DFT results

r2SCAN+rVV10 predicts that orthorhombic Ca₂CdAs₂ (space group Cmc2₁, orthorhombic) has a ΔE_f of -1.12 eV per atom.
optB86b-vdW predicts that ilmenite-type LiAsO3 (space group R-3) has a volume of 9.7 Å^3/atom. Experimentally, it has a volume of 9.48 Å³/atom (diffraction).
DFT-r2SCAN gives monoclinic Y(SeH)₂Br(100) (space group P2₁/m, monoclinic) a VBM depth below vacuum of 5.66 eV.
DFT-r2SCAN gives the S interstitial in tetragonal Ti₅Si₂Sb (space group I4/mcm, tetragonal) an interstitial sulfur binding energy of 1.27 eV, a partial atomic volume of a single added S atom of 16.7 Å^3 and a change in total magnetic moment of the cell on adding one S atom of 0.14 μ_B.
DFT-r2SCAN predicts that cubic Ca₃Cd (space group Pm3̄m, cubic) has a magnetic moment per atom of 0.00 Bohr magnetons per atom.
r2SCAN, from the Fermi surface gives rhombohedral Ni₃Al₁₃ (space group R3c, rhombohedral) a mean free-carrier plasma frequency ω_pl of 3.26 eV.
r2SCAN+rVV10 gives tetragonal ordered InSb₀.₅P₀.₅ (space group I4̄2d, tetragonal) a D_calc of 5.35 g/cm^3, a formation energy with respect to competing phases of 22 meV/atom and an atomization energy per atom of 3.16 eV per atom.
DFT-r2SCAN gives the (112) surface of RbMoSbO6 (space group Ima2) a surface energy of 0.85 J m⁻².
r2SCAN+rVV10 predicts that triclinic K₂SnSe₃ (space group P1̄, triclinic) has a ΔE_f of -1.05 eV per atom.
DFT-r2SCAN gives monoclinic Bi₇GaSb₈O₃₂ (space group C2, monoclinic) a D_calc of 7.94 g/cm^3, a formation energy with respect to competing phases of 37 meV/atom and an atomization energy per atom of 4.19 eV per atom.
r2SCAN+rVV10 predicts that cubic KSbO₃ (space group Fd3̄m, cubic) has a modulus of rigidity (G) of 84 GPa and an E of 208 GPa.
r2SCAN+rVV10 gives hexagonal Hf₃V₂Ge₃ (space group P6₃/mcm, hexagonal) a ΔE_f of -0.72 eV per atom.
DFT-r2SCAN predicts that hexagonal WB₄(101̄0) (space group P6₃/mmc, hexagonal) has a vacuum work function of 5.37 eV.
DFT-r2SCAN gives tetragonal MgRuO₄(100) (space group I4₁md, tetragonal) a vacuum work function of 6.44 eV.
DFT-r2SCAN predicts that tetragonal YUPd₆ (space group P4/mmm, tetragonal) has a ΔE_f of -0.80 eV per atom.
DFT-r2SCAN gives rhombohedral TiSn₁₅S₃₂(011̄2) (space group R3̄m, rhombohedral) a surface energy of 0.42 J m⁻².
r2SCANh gives tetragonal Hg₃BeSe₄ (space group I4̄2m, tetragonal) a computed electronic band gap of 0.79 eV.
DFT-r2SCAN gives tetragonal CaAgF₄ (space group I4/mcm, tetragonal) a D_calc of 4.54 g/cm^3, a formation energy with respect to competing phases of -12 meV/atom and an atomization energy per atom of 4.21 eV per atom.
DFT-HSE06 gives gamma-CuMoO₄ (remark: the magnetic order is undecided) a highest magnetic moment on any atom of 0.76 μ_B, a J_s of 0.00 T and a min(E_non-FM) − E_FM of -13 meV per magnetic atom.
r2SCANh gives Ca7BeGe16O40 (space group Cm) a computed electronic band gap of 4.48 eV.
DFT-r2SCAN predicts that cubic Ta₂WRe(331) (space group Fm3̄m, cubic) has a vacuum work function of 4.44 eV.
DFT-HSE06 predicts that tetragonal Ba₅Y₈Zn₄O₂₁ (space group I4/m, tetragonal) has a computed direct gap E_g^dir of 4.96 eV.
DFT-r2SCAN gives tetragonal CePt₃B (space group P4mm, tetragonal) (remark: the magnetic order is undecided) a highest magnetic moment on any atom of 0.86 μ_B, a J_s of 0.13 T, a magnitude of the spin polarisation P at the Fermi energy of 65 % and a min(E_non-FM) − E_FM of 1 meV per magnetic atom.
DD-r2SCANH with spin-orbit coupling gives CdBe4Te5 (space group I-4m2) a computed electronic band gap of 2.58 eV.